DFT results

- tetragonal SrHfO₃, Ru_Hf center, 1-in-6 replacement: DFT-HSE06 computed gap between filled and empty levels 1.320 eV, net spin moment of the cell 2 μB, largest spin moment on one atom 1.579 μB
- (11-20)-oriented C2 Ga1 S1 Ti4 surface [P-6m2], thickness t = 6.2 Å: DFT-PBEsol work function 3.50 eV
- ordered In₀.₂₅Ga₀.₇₅As₀.₂₅Sb₀.₇₅ [Cm], V_Sb (q = 0) center (next to 5 Ga and 2 Sb), calculated in a cell of 32 atoms: mBEEF density of states within about 0.4 eV of the Fermi level 0.390 states/eV per atom
- La1 Rh1 Sn1 [P31m], Bi_Sn center, 1-in-9 replacement: SevenNet-l3i5 (machine-learned potential) substitution energy 0.20 eV
- Ag1 C6 F5 [Cmcm]: HSE06+D3 lattice constant b 11.36 Å, lattice constant c 5.668 Å [experiment: a = 9.87, b = 11.4, c = 5.612 Å (173 K, diffraction, on the paper's own axes)]
- Pt4S4Se3Te [P3m1], Cr substituting for Pt (next to 6 Se), 1 in 12: sX-LDA net spin moment of the cell 2.615 μB, largest spin moment on one atom 3.609 μB
- (001)-oriented Ca2 Cu4 Ga2 La1 surface [C2/m], thickness t = 16.1 Å: vdW-DF-C09 (remark: doubtful: it includes the strain energy of another functional's geometry) surface energy 1.18 J/m²
- Cu1 Ga1 Ta4 [P4/mcc], Nb_Ta center, 1-in-16 replacement: DFT-HSE06 substitution energy 0.05 eV
- Au2 In1 Ni1, film, in (100) orientation,, ~8 Å thick ({110} of the parent tetragonal lattice), outermost In replaced by Al: DFT-HSE06 computed band gap 0.00 eV
- (10-11)-oriented Nd2 O2 S1 surface [P-3m1], thickness t = 6.0 Å: DFT-PBEsol work function 1.75 eV
- (11-20)-oriented Ca1 Ga2 Pt2 Sc1 surface [P-3m1], thickness t = 8.7 Å: DFT-HSE06 computed band gap 0.00 eV
- (001)-oriented Nb1 Ni1 Si1 surface [Pnma], thickness t = 7.0 Å: DFT-PBEsol density of states within about 0.2 eV of the Fermi level 0.975 states/eV per atom
- Bi2Pd [Fm-3m], Mg substituting for Bi, 1 in 16: DFT-HSE06 density of states within about 0.4 eV of the Fermi level 0.353 states/eV per atom
- Ni1 S2 Te1 [R-3m]: DFT-r2SCAN density of states within about 0.4 eV of the Fermi level 0.700 states/eV per atom
- Al5 Mo1 [P6₃22], Sn_Mo center, 1-in-8 replacement: DFT-HSE06 density of states within about 0.4 eV of the Fermi level 0.260 states/eV per atom
- Nb1 Ta2 W5 [P-4m2], Sc_Nb center, 1-in-4 replacement: r2SCAN+SOC density of states within about 0.4 eV of the Fermi level 0.594 states/eV per atom
- (010)-oriented Cd1 Rb2 S4 Zn2 surface [C2/m], thickness t = 7.7 Å: DFT-HSE06 computed smallest direct gap 2.615 eV
- (11-20)-oriented Ag1 Ru1 surface [R-3m], thickness t = 9.5 Å: DFT-PBEsol work function 4.45 eV
- Pb4CdS5 [I4/m], (001) surface, 8.8 Å film: TM ionization potential 4.66 eV
- (11-20)-oriented C2 Mg1 S1 Sc4 surface [P-6m2], thickness t = 8.4 Å: SCAN+rVV10 density of states within about 0.2 eV of the Fermi level 0.467 states/eV per atom
- VW2CN2 [P-6m2], neutral N-on-C antisite, 24-atom cell, from the pure elements: DFT-r2SCAN formation energy 0.26 eV
- Ca1 I1 P1 Sr1 [R3m]: DD-RSH-CAM computed widest gap near the Fermi level 2.715 eV, computed gap between filled and empty levels 2.715 eV
- ordered In₀.₂₅Al₀.₅Ga₀.₂₅P₀.₇₅As₀.₂₅ [Pm]: DFT-PBEsol longitudinal speed of sound in a polycrystal 5.857 km/s, transverse speed of sound in a polycrystal 3.252 km/s, elastic Debye temperature 384.2 K
- Ni1 O5 Ti2 [Cmcm], V_O (q = 0) center (next to 2 Ni and 2 Ti), 48-atom supercell, elemental reference states: DFT (LDA) (remark: doubtful: it includes the strain energy of another functional's geometry) formation energy 4.21 eV